First-principles data

Experiment gives Co2MnGa (Fm-3m) a Debye temperature of 360 K (L21 full Heusler, single crystal, calorimetric, specific heat). At the PBEsol level, Heusler Co2MnGa in #225 shows an elastic Debye temperature of 486.0 K.
At the PBEsol level, WTaO4 in #119 (under a pressure of 12 GPa, starting symmetry I-4m2) shows a density of states within about 0.2 eV of the Fermi level of 0.206 states/eV per atom.
According to PBEsol, Y2MnCoO6 in #187 (remark: not the ground state) has a density of states within about 0.2 eV of the Fermi level of 0.444 states/eV per atom, a spin polarisation near the Fermi level of -71.06 % and a largest spin moment on one atom of 3.006 μB.
At the PBE level, PbAl2ZrO6 in #155 shows a density of 6.912 g/cm³, a mean distance to the nearest neighbour of 1.991 Å, a lattice constant a of 5.344 Å, a lattice constant c of 13.06 Å and a mean distance from the Pb site to its 12 nearest neighbours of 2.704 Å.